HSE06@PBE run on theta-Al2O3, biaxially strained by +1% in the (001) plane finished: calculated energy gap = 6.16 eV [experimental value: unstrained Al2O3 (θ, C2/m): band gap = 7.4 eV]
HSE06@PBE run on α-quartz SiO2, +2% biaxial strain parallel to (0001), zero out-of-plane strain finished: calculated energy gap = 7.56 eV [experimental value: unstrained SiO2 (quartz, P3121): band gap = 9.0 eV (approximate)]
HSE03 run on In2AlP3 (indium aluminum phosphide) [Cc] finished: calculated energy gap = 2.09 eV
r²SCAN+rVV10 run on TaWMo2Se8 [Cm], +2.25% uniaxial strain along [001], other dimensions held finished: calculated energy gap = 0.00 eV
B3LYP run on ZrPtGe [F-43m] finished: calculated energy gap = 2.16 eV
DFT (r2SCAN) run on CdSiO3 [R32], lattice fixed to that of ZnSiO3 finished: calculated energy gap = 3.34 eV [experimental value: unstrained CdSiO3 (P21/c): band gap = 5.1 eV (powder, 10 K, synchrotron UV-VUV luminescence excitation edge)]
HSE06@PBE run on ordered Ta1.5Nb0.5O5 [Pm], +1.5% shear deformation between [100] and [001] finished: calculated energy gap = 4.00 eV
GW (G₀W₀@PBE) run on Ca2AsCl [P3m1], biaxially strained by -1.5% in the (0001) plane finished: calculated energy gap = 2.45 eV